Computed values

We ran DFT (r2SCAN) on PbTa2 (P4/nmm, #129) and found that its formation energy from the elements is 0.2 eV atom⁻¹.
When Hf9Mg6N16 (P-42m, #111) is calculated with hybrid DFT (HSE06), the formation energy from the elements is -1.6 eV atom⁻¹.
When V5S9 (P-1) is calculated with DFT (r2SCAN), the formation energy from the elements is -1.1 eV atom⁻¹.
When MgSr4SiTe2Se (P4/nmm, #129) is calculated with r2SCAN+rVV10, the formation energy from the elements is -1.6 eV atom⁻¹.
In the lab, USi3 (Pm-3m) shows a formation enthalpy of -31.2 kcal/mol (298 K). We ran DFT (PBEsol) on uranium trisilicide (USi3) (Pm-3m, #221) and found that its formation energy from the elements is -0.4 eV atom⁻¹.
When Ir5Co4 (Immm, #71) is calculated with DFT (r2SCAN), the formation energy from the elements is 0.1 eV atom⁻¹.
We ran DFT (r2SCAN) on Ag3Pt5Mg (P31m, #157) and found that its formation energy from the elements is -0.2 eV atom⁻¹.
We ran DFT (r2SCAN) on kagome Sn2Fe3 and found that its formation energy from the elements is 0.1 eV atom⁻¹.
When TiWC2 (R-3m) is calculated with DFT (r2SCAN), the formation energy from the elements is -0.5 eV atom⁻¹.
When Pd3Fe (Pm-3m) is measured, the formation enthalpy is -63.99 kJ/mol (high-temperature direct synthesis calorimetry). When Pd3Fe (P4/mmm, #123) is calculated with DFT (r2SCAN), the formation energy from the elements is -0.1 eV atom⁻¹.
When Rh5Ru4 (I4/mmm, #139) is calculated with DFT (r2SCAN), the formation energy from the elements is 0.0 eV atom⁻¹.
When SnW3V2 (I4/mmm, #139) is calculated with DFT (r2SCAN), the formation energy from the elements is 0.0 eV atom⁻¹.